ZnTe in F-43m / HSE / calculated Eg^dir 2.30 eV / calculated band-gap energy (incl. SOC) 1.99 eV [expt.: band gap 2.26 eV (bulk), band gap 2.25 eV (sphalerite, at Γ)]
CdZnSeS in R3m / HSE06+D3 / calculated Eg^dir 1.71 eV / volumetric mass density 5.16 g/cm^3 / decomposition energy ΔEd (compound minus competing phases) 79 meV atom⁻¹ [expt.: Cd0.5Zn0.5S0.5Se0.5 (wurtzite, P63mc): band gap 2.43 eV (film, 300 K, optical transmission)]
Ca2PF in R-3m / HSE / calculated Eg^dir 1.98 eV
SrZrTeO6 in P312 / HSE / calculated Eg^dir 4.62 eV / calculated band-gap energy (incl. SOC) 4.55 eV
Ga2Se5 in I4/m / HSE / calculated Eg^dir 2.36 eV
Na2Cu2HfS4 in C2/m / HSE / calculated Eg^dir 1.06 eV / calculated band-gap energy (incl. SOC) 1.06 eV / volumetric mass density 4.75 g/cm^3 / decomposition energy ΔEd (compound minus competing phases) 9 meV atom⁻¹
zinc-blende MgS / HSE / calculated Eg^dir 4.53 eV
Be2Ge2AsP3 in C2 / HSE / calculated Eg^dir 1.80 eV / calculated band-gap energy (incl. SOC) 1.41 eV / volumetric mass density 3.83 g/cm^3 / decomposition energy ΔEd (compound minus competing phases) 4 meV atom⁻¹
Ag2GeTe2S in Cmc21 / HSE / calculated Eg^dir 0.89 eV / calculated band-gap energy (incl. SOC) 0.61 eV
KNaMnO2 in C2/c / r2SCAN+U / calculated Eg^dir 1.18 eV
ordered Hg0.2Cd0.8S in R3m / HSE / calculated Eg^dir 1.54 eV
CaMgSi2O6 diopside / HSE / calculated Eg^dir 7.01 eV
SnO in Cmcm / HSE / calculated Eg^dir 1.99 eV [expt.: SnO (P4/nmm): smallest direct gap 2.27 eV]
BaIn4Te7 in Pmn21 / HSE / calculated Eg^dir 1.59 eV
CaCdSe2 in P4/nmm / HSEsol / calculated Eg^dir 2.27 eV / calculated band-gap energy (incl. SOC) 1.83 eV / volumetric mass density 5.42 g/cm^3 / decomposition energy ΔEd (compound minus competing phases) 76 meV atom⁻¹
Mg2CdSe2S in Cmc21 / HSE / calculated Eg^dir 3.11 eV / volumetric mass density 3.74 g/cm^3 / decomposition energy ΔEd (compound minus competing phases) 30 meV atom⁻¹
CaHo2ZrN4 in Fmm2 / r²SCAN (remark: 4f levels left out) / calculated Eg^dir 1.26 eV
Ga2SiS in I-42d / r²SCAN / calculated Eg^dir 1.85 eV
Mg6Se5S in P31m / HSE / calculated Eg^dir 3.75 eV
BaY6Mg2O12 in P-6 / HSE / calculated Eg^dir 4.78 eV
CdZn4Se4S in Imm2 / HSE / calculated Eg^dir 2.30 eV
Zr3O3N2 in Cmcm / HSE06+D3 / calculated Eg^dir 4.29 eV / volumetric mass density 5.22 g/cm^3 / decomposition energy ΔEd (compound minus competing phases) 46 meV atom⁻¹
BaMo2O4(PO4)2 in P21/c / HSE / calculated Eg^dir 4.55 eV
Sc2SnTe4 in R-3m / HSE / calculated Eg^dir 1.26 eV
SrAgTeF in P4/nmm / HSE / calculated Eg^dir 2.22 eV
Sr3Hf2O7 in Ccce / HSE / calculated Eg^dir 5.79 eV / calculated band-gap energy (incl. SOC) 5.75 eV
Na2CrF4 in P21/c / HSE / calculated Eg^dir 3.82 eV / volumetric mass density 3.16 g/cm^3 / decomposition energy ΔEd (compound minus competing phases) 27 meV atom⁻¹
Ca3Ga4O9 in Cmm2 / HSE / calculated Eg^dir 4.44 eV / calculated band-gap energy (incl. SOC) 4.44 eV / volumetric mass density 4.20 g/cm^3 / decomposition energy ΔEd (compound minus competing phases) -2 meV atom⁻¹
Ba4GeAs4 in P-43n / HSE / calculated Eg^dir 1.47 eV / calculated band-gap energy (incl. SOC) 1.36 eV
Mg2GeSiAs4 in I-4 / HSE / calculated Eg^dir 1.86 eV
Ca3MgSe4 in P4/mmm / HSE / calculated Eg^dir 2.98 eV
MgGeO3 ilmenite / r2SCANh / calculated Eg^dir 6.05 eV / calculated band-gap energy (incl. SOC) 5.92 eV / volumetric mass density 5.01 g/cm^3 / decomposition energy ΔEd (compound minus competing phases) 9 meV atom⁻¹ [expt.: density 4.97 g/cm³ (ilmenite); MgGeO3 (Pbca): optical gap 5.68 eV (polycrystal, 295 K, diffuse reflectance)]